Calculated properties

crystal  space group  case  functional  calculated smallest direct gap [eV]  expt.
WMoTe4  -  sheet  HSE06  1.479  -
ordered Mg$_{0.25}$Cd$_{0.25}$Zn$_{0.5}$O  No. 38  +1.6% uniaxial strain along [010], other dimensions held  LDA  0.640  -
h-BN  No. 194  at 1 GPa  GW (G0W0 from LDA)  4.839  BN (hexagonal layered, P63/mmc): smallest direct gap 6.36 eV (film, 300 K, photocurrent excitation spectroscopy)
GeO$_4$Zr  No. 113  -  PBEsol  2.523  -
pyrochlore La$_2$O$_7$Zr$_2$  -  -3% uniaxial strain along [110], other dimensions held  HSE06@PBE  5.593  -
Bi$_3$SbTe$_6$  -  2D form, -3% biaxial strain in its plane  r²SCAN  1.361  -
Zr3HfO8  P-43m  -  PBE0  6.660  -
AlN  No. 194  +1.5% uniaxial strain along [11-20]  GW (G0W0 from PBE)  6.547  AlN (F-43m): smallest direct gap 5.93 eV (film, spectroscopic ellipsometry)